{"formula": "Co11Li22O20F4", "sg": "C2", "xc": "r²SCAN+U", "calculated bandgap energy [eV]": 3.01}
{"formula": "NiMgLaN3", "sg": "P4/nmm", "xc": "r2SCAN", "calculated bandgap energy [eV]": 0.00}
{"formula": "orpiment (arsenic(III) sulfide)", "xc": "HSE06", "calculated bandgap energy [eV]": 2.72, "experiment": "band gap 2.5 eV (monoclinic)"}
{"formula": "Zr2Ge3", "sg": "Immm", "xc": "r2SCAN", "calculated bandgap energy [eV]": 0.00}
{"formula": "AlTi3S6", "sg": "P-1", "xc": "r2SCAN", "calculated bandgap energy [eV]": 0.05}
{"formula": "thallium gallium diselenide", "sg": "I4/mcm", "case": "start: r²SCAN", "xc": "GW (G0W0 from r²SCAN)", "calculated bandgap energy [eV]": 1.46, "experiment": "TlGaSe2 (C2/c): band gap 1.93 eV"}
{"formula": "rutile-type zirconium dioxide", "sg": "P42/mnm", "case": "non-spin-polarized", "xc": "r2SCAN", "calculated bandgap energy [eV]": 4.13, "experiment": "ZrO2 (phase not stated): band gap 5.6 eV (nominal reported gap)"}
{"formula": "CrAs", "sg": "P63/mmc", "xc": "r²SCAN+rVV10", "calculated bandgap energy [eV]": 0.00, "experiment": "CrAs (Pnma): band gap 0 eV (a metal, no gap)"}
{"formula": "wurtzite beryllium sulfide", "xc": "HSE06", "calculated bandgap energy [eV]": 4.65, "experiment": "BeS (F-43m): band gap 5.5 eV"}
{"formula": "Nb3C", "sg": "P-31m", "xc": "r2SCAN", "calculated bandgap energy [eV]": 0.00}
{"formula": "Be(NO3)F", "sg": "I212121", "xc": "r²SCAN+rVV10", "calculated bandgap energy [eV]": 3.91}
{"formula": "Mo2Ta2SrBa3O12", "sg": "Pn-3m", "xc": "HSE06", "calculated bandgap energy [eV]": 1.35}
{"formula": "Mo2Te3", "sg": "P21/m", "xc": "r²SCAN+rVV10", "calculated bandgap energy [eV]": 0.00}
{"formula": "Zr2Y2O2N2I3F", "sg": "P21/m", "xc": "HSE06", "calculated bandgap energy [eV]": 2.32}
{"formula": "RhZn2BiO5", "sg": "Cm", "xc": "r²SCAN+rVV10", "calculated bandgap energy [eV]": 0.06}
{"formula": "LiYMo3O8", "sg": "P3m1", "xc": "HSE06", "calculated bandgap energy [eV]": 2.48}
{"formula": "BeSc3C2F3", "sg": "P63mc", "xc": "HSE06", "calculated bandgap energy [eV]": 0.99}
{"formula": "Ga2Mg3O4", "sg": "P-3m1", "xc": "r2SCAN", "calculated bandgap energy [eV]": 0.00}
{"formula": "In8As7P", "sg": "F-43m", "xc": "DD-r²SCANH with spin-orbit coupling", "calculated bandgap energy [eV]": 0.46}
{"formula": "H3O2Fe2As4F25", "sg": "Pmc21", "xc": "r²SCAN+U+rVV10", "calculated bandgap energy [eV]": 3.13}
{"formula": "Rb2K2TiSiF12", "sg": "R-3m", "xc": "GW (G0W0 from r²SCAN)", "calculated bandgap energy [eV]": 9.99}
{"formula": "Cu6CsF18", "sg": "P2/m", "xc": "r²SCAN+U", "calculated bandgap energy [eV]": 0.35}
{"formula": "molybdenum pentoxide", "sg": "C2/c", "xc": "r2SCAN", "calculated bandgap energy [eV]": 0.00}
{"formula": "MoLi4O5", "sg": "P-1", "xc": "HSE06", "calculated bandgap energy [eV]": 4.20}